Calculated properties

## rock-salt EuO
PBE+D4+U results
remark: doubtful
electronic DOS in a window of about ±0.4 eV centered on the Fermi energy: 0.134 states/eV per atom
electron spin polarization in an energy window around EF: 96.16 %

## ordered Zr0.5Ti0.5Si, film with its surfaces parallel to the (100) planes, thickness ≈ 7 Å, indices referred to the ordered cell
PBEsol results
length of lattice vector a: 5.141 Å
cell parameter along the b axis: 6.697 Å
mean NN distance: 2.490 Å
thickness between the outermost atoms: 5.712 Å

## Sn7ZnO8 (tin zinc oxide) [Pmm2]
PBE+D3(BJ) results
calculated largest Eg near the Fermi energy: 0.657 eV
calculated energy separation between the highest filled and lowest empty states: 0.657 eV

## KNaSe (potassium sodium selenide) [F-43m], Sb substitutional on Se (Sb_{Se}), substitution level 1/8
r2SCAN results
net spin magnetization integrated over the cell: 1 μ_B
max. atomic spin moment ms: 0.456 μ_B

## Na2ReI4Br2, 2D sheet
PBEsol results
remark: doubtful: the cell and its end members may not have kept one structure
ΔE_mix vs. isostructural 2D Na2ReI6 and 2D Na2ReBr6: 1.792 meV per atom

## Hf, film with its surfaces parallel to the (10-10) planes, ≈11 Å thick, Hf → Ta substitution at the outermost Hf sites
PBEsol results
mean NN distance: 2.903 Å
thickness between the outermost atoms: 8.041 Å
nearest-neighbour separation between a substitutional atom and the host film: 2.809 Å

## 3R-MoSe2 [R3m], sheet, 4 layers
LDA results
hole effective mass (harmonic mean over directions): 0.940 m_0

## PtNi3Si8 (platinum nickel silicide) [P4/mmm]
PBEsol results
electronic DOS in a window of about ±0.4 eV centered on the Fermi energy: 0.299 states/eV per atom

## MgZn5O6 (magnesium zinc oxide) [C2]
MACE-MPA-0 (machine-learned potential) results
ΔHf: -1.77 eV atom⁻¹

## ordered Ge0.5Si0.5O2 (001) [P2/c], 9.3 Å slab
HSE06@PBE results
IP: 8.71 eV

## ordered W0.5Mo0.5 (010) [Cmmm], 6.7 Å slab
PBE results
remark: doubtful: it includes the strain energy of another functional's geometry
surface energy: 3.18 J m⁻²

## NbSe2 [P63/mmc], sheet, 4 layers
PBE+D3(BJ) results
workfunction: 5.59 eV
measured: NbSe2 (P63/mmc): work function = 5.9 eV

## BiSbSeTe2 [Pm], 2D sheet, 2L
r2SCAN+D3(BJ) results
remark: doubtful
CBM depth below vacuum: 4.96 eV

## SnSi2CGe2 [P1], N substitutional on C (N_{C}) (3-fold site), substitution level 1/6
PBEsol results
substitution energy: -1.60 eV

## Pt, film with its surfaces parallel to the (111) planes, ≈9 Å thick, Pt → Ir substitution at the outermost Pt sites
PBEsol results
electronic DOS in a window of about ±0.2 eV centered on the Fermi energy: 1.962 states/eV per atom

## GaScO3 (gallium scandium oxide) [C2/m], (100)-oriented surface, 12.7 Å slab
PBE results
CBM depth below vacuum: 3.04 eV